Calculated properties

ScNbO₄ (scandium niobate) [C2/m], (110) slab, 3.7 Å thick; r2SCAN meta-GGA; surface energy 0.69 J/m2
Pd₂CuSn [P4/mmm], substitutional bismuth on the tin site, 1 of 8 replaced; SOGGA11 (remark: doubtful: it includes the strain energy of another functional's geometry); substitution energy 1.06 eV
Ti5Co4Al [P4/mmm], (101) surface, 11.3 Å film; EAM (force field); surface energy 1.70 J/m2
La₂MnAuN [P4/mmm]; r2SCAN+rVV10; density of states within about 0.4 eV of the Fermi level 0.648 states/eV per atom; spin polarisation near the Fermi level -8.80 %; largest spin moment on one atom 3.408 μB
Ca6PdSb2 [P-62m], Bi substituting for Sb, 1 in 6; DFT (PBEsol); density of states within about 0.4 eV of the Fermi level 0.603 states/eV per atom
Y₂NiN₂ [I4/mmm], (110) slab, 9.7 Å thick; DFT (PBEsol); surface energy 1.20 J/m2
Y₂Sc₂AlN₅ [C2/m], (110) slab, 12.1 Å thick; DFT (PBEsol); ionization potential 3.01 eV
Y₃Ge₂ [P4/mbm], (101) slab, 7.3 Å thick; r2SCAN meta-GGA; surface energy 1.44 J/m2
GeSi₈C [Imm2]; GFN1-xTB (tight binding); density of states within about 0.4 eV of the Fermi level 0.070 states/eV per atom
ordered Sr₀.₂Ca₀.₈S [C2/m], (100) slab, 11.6 Å thick; HISS; ionization potential 5.36 eV
Ti₆Mo₂AlCo₃ [Cmmm]; EAM (force field); bulk modulus 125 GPa
Y2Pd4ZnSi3 [P-4m2], neutral Si vacancy (5-fold site), 30-atom cell; optPBE-vdW; density of states within about 0.4 eV of the Fermi level 0.533 states/eV per atom
Pt₁₀PbGeP₂ [I4/mmm]; DFT (PBEsol) (remark: doubtful: the cell and its end members may not have kept one structure); energy of mixing from Pt5PbP and Pt5GeP in the P4/mmm structure 11.65 meV/atom
Zn₂Ga [I4/mmm], neutral zinc vacancy, calculated in a cell of 27 atoms; r2SCAN meta-GGA; mean outward shift of the defect site's first shell of neighbours -0.115 Å; largest shift of a host atom 0.292 Å
TiSn₃S₇Se [R3m], neutral sulfur vacancy (site 2 of 3), 24-atom host supercell, chemical potentials taken from the elemental phases; r2SCAN meta-GGA; formation energy 1.35 eV
Hf₂CoSn [P2₁/m], (100) slab, 16.3 Å thick; PET-OMat-S (machine-learned potential); surface energy 1.14 J/m2
AuCu₂ [P6₃/mmc], neutral copper vacancy (6-fold site), calculated in a cell of 36 atoms; HSE06 hybrid DFT; density of states within about 0.4 eV of the Fermi level 0.223 states/eV per atom
SnSCNF [Pnma]; rVV10; lattice constant a 7.801 Å; lattice constant b 4.323 Å; lattice constant c 11.67 Å [lab value: a = 7.594, b = 4.303, c = 11.946 Å (single crystal, 100 K, single-crystal X-ray diffraction, on the paper's own axes)]
Mg₄PdBi [C2/c], (001) slab, 10.5 Å thick; r2SCAN meta-GGA; density of states within about 0.2 eV of the Fermi level 0.290 states/eV per atom
ordered Ba₀.₅Sr₀.₂₅Ca₀.₂₅ [P4mm]; BLYP; density of states within about 0.4 eV of the Fermi level 1.167 states/eV per atom
Ti₃Nb₃GeSi₂ [P-62m], (10-10) slab, 11.8 Å thick; DFT (PBEsol); computed band gap 0.00 eV
Mg2NiCu [Fm-3m]; DFT-LDA; elastic constant C44 74.43 GPa; Poisson's ratio (Hill average) 0.293
K2ZnF4 [I4/mmm], (001) surface, 13.0 Å film; HISS; ionization potential 7.73 eV
Hf₆MnZn₅ [Immm], (001) slab, 13.7 Å thick; HSE06 hybrid DFT (remark: doubtful: it includes the strain energy of another functional's geometry); surface energy 1.89 J/m2